Simulation summary

TiNi in R-3m, at 9 GPa by GGA-PBEsol => density 7.046 g/cm³, mean distance to the nearest neighbour 2.538 Å, shortest distance from Ni to another atom 2.538 Å [experiment: TiNi (phase not stated) at ambient pressure: density 6.45 g/cm³ (near-equiatomic alloy)]
α-chromic oxide, +0.75% uniaxial strain along [11-20] by CHGNet 0.3.0 (machine-learned potential) => volume 10.3 Å³/atom [experiment: unstrained Cr2O3 (R-3c): volume 9.64 Å³/atom (diffraction)]
sodium lutetium sulfide in R-3m, no. 166, +2.4% shear strain between [1-100] and [11-20] by GGA-PBE (remark: without LO-TO splitting) => highest zone-center phonon 278 cm-1
Hf3NbO8 in P-4m2, no. 115, +0.8% biaxial strain in the (110) plane by PET-MAD-S 1.6 (machine-learned potential) => volume 11.0 Å³/atom
SnSi5C6 in P3m1, no. 156, +3% uniaxial strain along [11-20] by LDA => electron effective mass 0.39 m_e
Mg2CaHgO4 in R3m, no. 160 by vdW-DF => hole mass (harmonic mean over directions) 1.440 m_e
ZrTaTi2Si4 in Cmmm, no. 65, -0.75% biaxial strain in the (001) plane by GGA-PBEsol => density of states within about 0.2 eV of the Fermi level 0.570 states/eV per atom, energy relative to the unstrained cell 0.707 meV/atom, mean in-plane stress, positive in tension -0.785 GPa
cristobalite-type boron arsenate, +0.75% biaxial strain in the (110) plane by GGA-PBEsol => strain normal to the (110) plane -0.526 %
Cd5S3Se2 in R3m, no. 160, at 8 GPa by mBJ => electron effective mass 0.22 m_e
Ga5AlP6 in C222, no. 21, +1.2% biaxial strain in the (001) plane by GGA-PBEsol => volume 20.4 Å³/atom
wurtzite aluminum arsenide by rSCAN => lowest optical phonon at the zone centre (negative if imaginary) 77.00 cm⁻¹
Ga4AlAs5 in Imm2 by r²SCAN => volume 22.8 Å³/atom
BST50 in I4mm, no. 107, +3% shear strain between [001] and [100] by rigid-ion Morse (force field) (remark: doubtful) => energy relative to the unstrained cell 4.497 meV/atom, shear stress 3.853 GPa
NdBC in I4mm, no. 107 by PET-OMat-S (machine-learned potential) => lowest optical phonon at the zone centre (negative if imaginary) 159.2 cm⁻¹
InGaSe2 in R3m, no. 160 by LDA (remark: doubtful: the gap is so narrow that the bands may be inverted) => electron effective mass 0.06 m_e
Pb4SiC3 in P3m1, no. 156, at 2 GPa by rev-vdW-DF2 => change in volume -4.063 %